First-principles data

crystal; symmetry; case; theory; remark; theoretical band gap [eV]; lab value
Ni₂InSb; P2₁, monoclinic; -; PBEsol; -; 0.00; -
wurtzite magnesium telluride; -; -; GW (G0W0 from PBE); -; 3.71; band gap 3.49 eV (β, wurtzite, direct)
Si2N2O; Cmc21; -1.2% uniaxial strain along [100]; HSE06@PBE; -; 6.70; -
Ru₂GeSi; P2₁, monoclinic; -; PBE0@PBE; doubtful: the k-points may have missed a band edge, or a crossing of bands; 0.90; RuSi0.5Ge0.5 (alloy, P213): band gap 0.2 eV (electrical transport)
wurtzite CdS; P63mc; +2.4% biaxial strain in the (0001) plane; GW (G0W0 from PBE); -; 1.95; unstrained CdS (P63mc): band gap 2.42 eV
tetragonal lead titanate; -; -; GW (G0W0 from PBE); -; 3.50; -
Sn₃As₄; P6₃/m, hexagonal; -; LDA; -; 0.00; -
aluminum fluoride (AlF₃); Pm-3m, cubic; +0.75% (111) biaxial strain; GW (G0W0 from PBEsol); -; 12.45; unstrained AlF3 (R-3c): band gap 11.0 eV (approximate value)
MgCd3S2Se2; Cm; -2% biaxial strain in the (001) plane; PW91; -; 1.04; -
manganese silicon nitride (MnSiN₂); Pna2₁, orthorhombic; +1% (010) biaxial strain; RPBE; -; 1.67; unstrained MnSiN2 (Pna21): band gap 3.5 eV (powder, diffuse reflectance)
sulfur (S); P3₁21, trigonal; -; GLLB-SC; -; 4.07; S (Fddd): band gap 2.65 eV (298 K)
TiWO₅; Pm, monoclinic; under 7.5 GPa; SCAN; -; 1.61; -